Computed values

DFT-PBE predicts that FeMnGe2 (space group P2_1) (uniaxially strained by +0.8% along [100]) has a volume of 13.1 Å³ per atom.
DFT-PBEsol predicts that GeAs2S2Te2 (space group I-4m2) has a volume of 23.9 Å³ per atom.
DFT (LDA) predicts that Sc3IrC4 (space group Immm) has a volume of 11.1 Å³ per atom. In the lab, Sc3IrC4 (C2/m) shows a volume of 11.57 Å³/atom (diffraction).
rigid-ion Morse (force field) predicts that hexagonal gadolinium oxide (space group P-3m1) (under biaxial strain of -1% in the (0001) plane) has a volume of 14.8 Å³ per atom. Experiment gives unstrained Gd2O3 (Ia-3) a volume of 15.70 Å³/atom (diffraction).
MACE-MPA-0 (machine-learned potential) predicts that iron(II) oxide (space group P4_2/mmc) (remark: not the ground state; doubtful: it relaxed to a cell whose proportions differ from the given one's by over 8%) has a volume of 13.3 Å³ per atom. Experimentally, FeO (R-3m) has a volume of 10.05 Å³/atom (10 K, diffraction).
CHGNet 0.3.0 (machine-learned potential) gives R8 Si (space group R-3) a volume of 18.5 Å³ per atom. Measurements on Si (Fd-3m) find a volume of 20.02 Å³/atom (298 K, diffraction).
vdW-DF2 predicts that CdZrO3 (space group R3c) has a volume of 14.1 Å³ per atom.
DFT (LDA) gives NaMoO3 (space group Pm-3m) a volume of 11.1 Å³ per atom.
DFT-PBE gives Ba2Sb2O5 (space group P2_1/c) (under biaxial strain of -1% in the (001) plane) a volume of 18.3 Å³ per atom.
DFT-PBE gives B3 beryllium telluride a volume of 22.7 Å³ per atom.
revPBE predicts that trigonal BaSi2 (space group P-3m1) (-4.5% biaxial strain in the (0001) plane) has a volume of 24.8 Å³ per atom. In experiments on unstrained BaSi2 (P-3m1), the volume is 25.20 Å³/atom (diffraction).
MACE-MPA-0 (machine-learned potential) predicts that ordered Zr0.25Ti0.75O2 (space group P2) has a volume of 11.2 Å³ per atom.
r2SCAN+D3(BJ) gives AuO2F6 (space group P-1) (remark: doubtful: two programs disagree under rev-vdW-DF2) a volume of 12.5 Å³ per atom. In experiments on AuO2F6 (P-1), the volume is 13.27 Å³/atom (diffraction).
RPBE predicts that Ru (space group Fm-3m) has a volume of 14.0 Å³ per atom. In experiments on Ru (P63/mmc), the volume is 13.55 Å³/atom (diffraction).
DFT-PBE predicts that ordered Sn2Si0.5Ge0.5As4 (space group Pm) has a volume of 29.6 Å³ per atom.
DFT-PBE gives Bi4MoFeCa2 (space group P-4m2) (at p = 6 GPa) a volume of 24.0 Å³ per atom.